First-principles data

We ran HSE06+D3(BJ) on Zr2NbPtS8 (space group Imm2) and found that its ΔHf is -1.2 eV/atom. We ran AM05 on tetragonal titanium cobalt germanide (TiCo4Ge3) (space group I4/mmm) and found that its density of electronic states g(E) within roughly 0.2 eV on either side of the Fermi level is 0.959 states/eV per atom, its degree of spin polarisation around EF is -48.88 % and its maximum spin magnetic moment on a single atom is 0.573 μ_B. When tetragonal vanadium selenide (V5Se4) (space group I4/m) (at a pressure of 4 GPa) is calculated with DFT-r2SCAN, the lattice parameter a is 9.186 Å, the lattice constant c is 3.295 Å, the density is 6.817 g/cm^3, the mean distance to the closest neighbouring atom is 2.456 Å, the d_min(Se–first shell) is 2.435 Å and the distance from selenium to the furthest atom in its first coordination sphere is 2.626 Å. We ran DFT-r2SCAN on cubic lead titanium ruthenium oxide (PbTi2RuO6) (space group Fm-3m) (at a pressure of 8 GPa) and found that its density of electronic states g(E) within roughly 0.2 eV on either side of the Fermi level is 0.306 states/eV per atom, its degree of spin polarisation around EF is -100 % and its maximum spin magnetic moment on a single atom is 3.322 μ_B. When trigonal GaIn5N3As3 (space group P3m1) is calculated with SCAN (remark: doubtful: it includes the strain energy of another functional's geometry), the ΔHf is 0.2 eV/atom. We ran OFR2 on tetragonal silver scandium aluminum selenide (AgSc4AlSe8) (space group P-42m) (ε_[100] = -1.2%, uniaxial) and found that its reciprocal of the direction-averaged inverse hole effective mass is 1.252 m0. We ran DFT (LDA) on cubic tin titanium fluoride (SnTiF6) (space group Fm-3m) (remark: without LO-TO splitting) and found that its highest phonon wavenumber at q = 0 (without LO–TO splitting) is 641 cm^-1. When AgSnZnMnSe4 (space group C2) (spins 120° spiral) is calculated with DFT (LDA), the calculated Eg is 0.0 eV. When rhombohedral lithium scandium lead oxide (LiScPb2O6) (space group R3) is calculated with DFT (LDA) (remark: doubtful), the reciprocal of the direction-averaged inverse hole effective mass is 2.423 m0. We ran DFT-r2SCAN on rhombohedral Cu-Al compound Cu6Al (space group R-3) and found that its density of electronic states g(E) within roughly 0.2 eV on either side of the Fermi level is 0.293 states/eV per atom. When CeN (space group Fm-3m) (-1% biaxial strain in the (111) plane) is calculated with DFT-PBEsol, the density of electronic states g(E) within roughly 0.2 eV on either side of the Fermi level is 1.176 states/eV per atom, the average Fermi velocity is 2.449 10⁵ m/s, the strain energy is 2.694 meV per atom and the mean in-plane stress σ∥ (positive = tensile) is -2.631 GPa. We ran MACE-MPA-0+D3(BJ) (machine-learned potential) on BaAg2SiS3Se (space group Cmm2) and found that its ΔHf is -0.9 eV/atom. When Pt4Rh (space group I4/m) (on the lattice of Co4Rh) is calculated with DFT (LDA), the density of electronic states g(E) within roughly 0.2 eV on either side of the Fermi level is 1.272 states/eV per atom. When tetragonal Pd-Ni-Bi compound Pd6NiBi (space group P4/mmm) (ε_[001] = +2%, uniaxial) is calculated with DFT-r2SCAN (remark: doubtful), the orbital moment m_orb of the most strongly magnetic element is 0.062 μ_B, the strain energy is 1.135 meV per atom and the uniaxial stress (tension positive) is 1.256 GPa. We ran rSCAN on cubic iron titanium silicide (Fe4Ti3Si) (space group Im-3m) (at a pressure of 5 GPa) and found that its density of electronic states g(E) within roughly 0.2 eV on either side of the Fermi level is 0.111 states/eV per atom. When orthorhombic molybdenum vanadium telluride (Mo3VTe8) (space group Pmm2) is calculated with PBEsol+DMFT, the largest screened d-shell local moment in the paramagnetic phase is 0.581 μ_B, the maximum instantaneous local moment of a d shell is 1.972 μ_B and the mass enhancement m*/m is 1.399. When Sn2CdO3 (space group Pmn21) is calculated with r²SCAN+D3(BJ), the volume per atom is 19 Å^3/atom. We ran MS2 on ZrCr2SiC4 (space group P3m1) (remark: doubtful: it includes the strain energy of another functional's geometry) and found that its ΔHf is 0.3 eV/atom. We ran DFT-PBEsol on CoRh3Bi4P4 (space group P1) (-1% biaxial strain in the (100) plane) (remark: doubtful: the average over energy may be far from the value at the Fermi level itself, and can even change the other way) and found that its density of electronic states g(E) within roughly 0.4 eV on either side of the Fermi level is 0.241 states/eV per atom. When AlB2-type chromium diboride (-1% (0001) biaxial strain) is calculated with DFT-HSE06 (remark: doubtful), the volume per atom is 8 Å^3/atom. In experiments on unstrained CrB2 (P6/mmm), the volume is 7.82 Å³/atom (diffraction). When tetragonal Ag4SO5 (space group I4/m) is calculated with DFT-PBEsol, the volume per atom is 12 Å^3/atom. We ran SCAN+rVV10 on hexagonal lutetium tantalum nitride (LuTaN2) (space group P6_3/mmc) and found that its ΔHf is -1.8 eV/atom. We ran DFT-r2SCAN on Ba2Ag2Zn4GaPb (space group C2) (-0.8% uniaxial strain along [010]) and found that its lattice parameter a is 6.764 Å, its b lattice parameter is 10.46 Å, its lattice constant c is 6.766 Å, its density is 7.141 g/cm^3, its mean distance to the closest neighbouring atom is 2.802 Å and its d_min(Ga–first shell) is 2.511 Å. We ran CHGNet 0.3.0+D3(BJ) (machine-learned potential) on wadsleyite (magnesium orthosilicate) (space group Imma) and found that its volume per atom is 10 Å^3/atom. As measured, it has a volume of 9.61 Å³/atom (diffraction).